Calculated properties

| Crystal | Space group | Case | Functional | Remark | Result | expt. |
|---|---|---|---|---|---|---|
| Re | P63/mmc | neutral Re vacancy (site 2 of 2), 36-atom cell, from the pure elements | PET-MAD-S 1.6 (machine-learned potential) | - | defect formation enthalpy ΔHf 3.44 eV | - |
| Cd1 O4 Zn3(112̄0) surface | P3m1 | 6.7 Å thick film | LDA | doubtful: it includes the strain energy of another functional's geometry | surface energy γ 0.96 J/m² | - |
| Ge1 S4 Sn1 | P3m1 | - | PBE+D3(BJ) | - | shear modulus (VRH average) 24.84 GPa; Hill-averaged Young's modulus 61.20 GPa; elastic tensor component C11 136.6 GPa; elastic tensor component C12 38.22 GPa | - |
| Al6 As1 P2 Sb3 | Cm | - | PBE | - | bulk modulus B0 60 GPa | - |
| Cd1 Mg2 O6 Zn3 | R3 | - | PBE | - | CBM effective mass 0.21 m₀ | - |
| O3 Pb1 Sn2 | P2₁/m | - | PBEsol | - | smallest interatomic separation 2.164 Å | - |
| As4 Ga5 P1(112̄0) surface | R3m | 4.0 Å thick film | revTPSS | - | IP 5.29 eV | - |
| HfOS | P213 | As substituting for S, 1 in 8 | MACE-MPA-0 (machine-learned potential) | - | energy of substitution 2.84 eV | - |
| Bi2 Pb3 Sb4 Te12 | - | 2D sheet | r2SCAN | doubtful | directional harmonic mean hole mass ⟨1/mh*⟩⁻¹ 0.395 m₀ | - |
| Cl2 N2 Nb1 W1 | Cm | 2D sheet, 1-layer-thick film | LDA | doubtful | work function 4.28 eV | - |
| HgZn2SeTe2 | P3m1 | (11-20) surface, 8.6 Å film | PW91 | - | electron affinity χ 3.94 eV | - |
| As1 In4 P3 | I4̄2m | - | r2SCAN | - | lattice parameter a 5.958 Å; length of lattice vector c 11.89 Å | - |
| Ga2SeS | P3m1 | neutral Ga-on-Se antisite (site 2 of 2), 32-atom cell | PBE+D3 | - | calculated HOMO-LUMO energy gap ΔEHL 0.000 eV | - |
| Se | Pm3̄m | - | PBE+D3 | - | density of states within about 0.4 eV of the Fermi energy 0.523 states/eV per atom | - |
| TiO2-II | Pbcn | - | PBEsol | - | calculated density 4.348 g/cm3; ⟨dNN⟩ 1.871 Å; lattice parameter a 4.541 Å; b-axis length 5.498 Å; length of lattice vector c 4.886 Å; avg. distance from Ti to its 6 NNs 1.967 Å | density 4350 kg/m³ (α-PbO2 type, theoretical density from unit cell), a = 4.531, b = 5.501, c = 4.906 Å (powder, on the paper's own axes) |
| Sc5InN6 | C2/m | (100) surface, 4.8 Å film | PBE | - | work function 3.48 eV | - |
| beta-LuAlB₄ | - | - | LDA | doubtful | density of states within about 0.4 eV of the Fermi energy 0.121 states/eV per atom | - |
| Ge1 Se1 Th1 | I4/mmm | neutral hydrogen at an interstitial site, 30-atom simulation cell, with respect to the elemental phases | SevenNet-0 (machine-learned potential) | - | defect formation enthalpy ΔHf -0.02 eV | - |
| zinc blende CdS(110) surface | F4̄3m | 6.3 Å thick film | LDA | - | calculated direct band gap 1.602 eV | bulk CdS (cubic, F-43m): band gap 2.41 eV |
| AlB2-type ZrB₂(112̄0) surface | - | 6.3 Å thick film | RPBE | doubtful: the k-mesh, or the interpolation on it, may be too coarse | density of states within about 0.2 eV of the Fermi energy 0.367 states/eV per atom | - |
| Pb1 Se3 Sn1 | P3m1 | 2D sheet, 1-layer-thick film | rev-vdW-DF2 | - | ⟨dNN⟩ 2.792 Å; vertical distance between the top and bottom atoms 7.247 Å; lattice parameter a 3.994 Å | - |
| WMoSi4 | Pmmn | (010) surface, 15.7 Å film | PET-OMat-S (machine-learned potential) | - | surface energy γ 2.19 J/m² | - |
| Hf1 N4 Nb3 | Pm3̄m | - | RPBE | doubtful: the cell and its end members may not have kept one structure | ΔH_mix relative to HfN (Fm3̄m) and NbN (Fm3̄m) -6.239 meV/atom | - |
| Hf4 N6 Ti1 Zr1 | C2/m | - | PBE | - | density of states within about 0.4 eV of the Fermi energy 0.337 states/eV per atom | - |
| Cl6 Ge1 Hg1 | - | 2D sheet | PBE+D3 | - | IP 7.45 eV | - |
| MgCu2 | Fd-3m | neutral Cu vacancy, 24-atom cell, Cu-rich | AM05 | doubtful: it includes the strain energy of another functional's geometry | defect formation enthalpy ΔHf 1.58 eV | - |
| Ti2 Zn1 | - | thin (001)-oriented layer, about 11 Å thick, with hafnium in place of the outermost titanium | LDA | - | density of states within about 0.2 eV of the Fermi energy 1.034 states/eV per atom; maximum atom-resolved spin moment 0.000 Bohr magnetons | - |
| In3 N4 Sc1 | Pm3̄m | - | r2SCAN | - | shear modulus (VRH average) 114.7 GPa; Hill-averaged Young's modulus 286.9 GPa; ΔH_mix relative to ScN (Fm3̄m) and InN (Fm3̄m) 47.70 meV/atom; ν_VRH 0.251; longitudinal acoustic velocity (polycrystalline average) 6.784 km s⁻¹; aggregate shear-wave velocity VS 3.914 km s⁻¹ | - |
| Ga1 In3 Te8 Zn2 | C2 | - | HSEsol | - | calculated energy band gap 1.58 eV | - |
| α-SnO | P4/nmm | neutral O vacancy, under +0.5% of biaxial strain in the (001) plane, 32-atom cell, O-rich | optB86b-vdW | doubtful: it includes the strain energy of another functional's geometry | defect formation enthalpy ΔHf 4.20 eV | - |
| Co3 Ge2 Mo3 Si2 | Pm | - | PET-OMat-S (machine-learned potential) | - | bulk modulus B0 188 GPa | - |
| Al1 Ti1 | - | thin (110)-oriented layer, ~10 Å slab cut parallel to the {100} planes of the cubic parent structure | LDA+SOC | - | density of states within about 0.2 eV of the Fermi energy 0.920 states/eV per atom | - |